{"formula": "Sr5Se4Te", "sg": "I4/m", "xc": "DFT (PBEsol)", "calculated largest gap near EF [eV]": 1.910, "calculated occupied-unoccupied gap [eV]": 1.910}
{"formula": "Sc₄In₃N₇", "sg": "R3", "case": "Lu dopant on a Sc site (Lu_Sc) (site 1 of 2), 25% Lu-doped", "xc": "DD-RSH-CAM+SOC", "calculated largest gap near EF [eV]": 3.150, "calculated occupied-unoccupied gap [eV]": 3.150}
{"formula": "spinel Mg₂SiO₄", "case": "Sr dopant on a Mg site (Sr_Mg), substituted fraction x = 1/8", "xc": "TASK", "calculated largest gap near EF [eV]": 6.245, "calculated occupied-unoccupied gap [eV]": 6.245, "experimental value": "undoped Mg2SiO4 (forsterite, Pnma): band gap 8.8 eV (298 K, approximate value)"}
{"formula": "Mn₂Cl₂BrI", "sg": "Cm", "case": "In dopant on a Mn site (In_Mn) (next to 3 Br and 3 Cl), substituted fraction x = 1/8", "xc": "rVV10", "remark": "doubtful: the moment doesn't fit the electron count, so bands are partly filled on this k-mesh", "calculated largest gap near EF [eV]": 0.552, "calculated occupied-unoccupied gap [eV]": 0.000}
{"formula": "Na₂Ba₂UO₂S₄", "sg": "P1̄", "case": "Cd dopant on a Na site (Cd_Na), 16.7% Cd-doped", "xc": "hybrid DFT (HSE06)", "remark": "doubtful", "calculated largest gap near EF [eV]": 1.966}
{"formula": "GaAl₇N₇As", "sg": "Pm", "case": "Sc dopant on an Al site (Sc_Al) (site 1 of 7), substituted fraction x = 1/14", "xc": "r²SCANh", "calculated largest gap near EF [eV]": 0.783, "calculated occupied-unoccupied gap [eV]": 0.783}
{"formula": "ZnGePAs", "sg": "I2₁2₁2₁", "case": "Si dopant on a Ge site (Si_Ge), substituted fraction x = 1/8", "xc": "r²SCAN+D3(BJ)", "calculated largest gap near EF [eV]": 1.246, "calculated occupied-unoccupied gap [eV]": 1.246}
{"formula": "Pb₂SnS₂Se", "sg": "P1", "case": "neutral antisite Sn on the Se sublattice (Sn_Se) (next to 3 Pb and 3 Sn), simulation box of 36 atoms", "xc": "hybrid DFT (HSE06)", "calculated largest gap near EF [eV]": 0.597, "calculated occupied-unoccupied gap [eV]": 0.597}
{"formula": "Zr₂Sn₃S₇Se₃", "sg": "P1", "case": "Nb dopant on a Zr site (Nb_Zr) (next to 6 S), substituted fraction x = 1/4", "xc": "DFT (LDA)", "remark": "doubtful: the moment doesn't fit the electron count, so bands are partly filled on this k-mesh", "calculated largest gap near EF [eV]": 0.382, "calculated occupied-unoccupied gap [eV]": 0.000}
{"formula": "pyrite-type PdN₂", "case": "Cu dopant on a Pd site (Cu_Pd), substituted fraction x = 1/16", "xc": "hybrid DFT (HSE06)", "calculated largest gap near EF [eV]": 0.206, "calculated occupied-unoccupied gap [eV]": 0.000}
{"formula": "Hf₃TiS₈", "sg": "R3̄m", "case": "La dopant on a Hf site (La_Hf), substituted fraction x = 1/12", "xc": "HSE06+D3(BJ)", "calculated largest gap near EF [eV]": 1.077, "calculated occupied-unoccupied gap [eV]": 0.000}
{"formula": "Pb₄Se₃Te", "sg": "I4/mmm", "case": "neutral interstitial Te (Teᵢ), simulation box of 32 atoms", "xc": "hybrid DFT (HSE06)", "calculated largest gap near EF [eV]": 0.557, "calculated occupied-unoccupied gap [eV]": 0.557}
{"formula": "In₂Ga₂S₃Se₃", "sg": "R3", "case": "neutral Cu interstitial defect (Cuᵢ), simulation box of 40 atoms", "xc": "hybrid DFT (HSE06)", "calculated largest gap near EF [eV]": 0.622, "calculated occupied-unoccupied gap [eV]": 0.000}
{"formula": "hexagonal LaBr3", "sg": "P63/m", "case": "I substituting for Br, 1 in 18", "xc": "DD-r²SCANH", "calculated largest gap near EF [eV]": 5.319, "calculated occupied-unoccupied gap [eV]": 5.319, "experimental value": "undoped LaBr3 (P63/m): optical gap 5.4 eV (10 K, synchrotron luminescence excitation spectra)"}
{"formula": "Cs₂K₂CdP₂", "sg": "R3̄m", "case": "neutral antisite K on the Cs sublattice (K_Cs), simulation box of 49 atoms", "xc": "DFT (r2SCAN)", "calculated largest gap near EF [eV]": 1.017, "calculated occupied-unoccupied gap [eV]": 1.017}
{"formula": "K3V5O14", "sg": "P31m", "case": "P substituting for O (site 1 of 4), 1 in 28", "xc": "r²SCAN0", "remark": "doubtful", "calculated largest gap near EF [eV]": 1.850}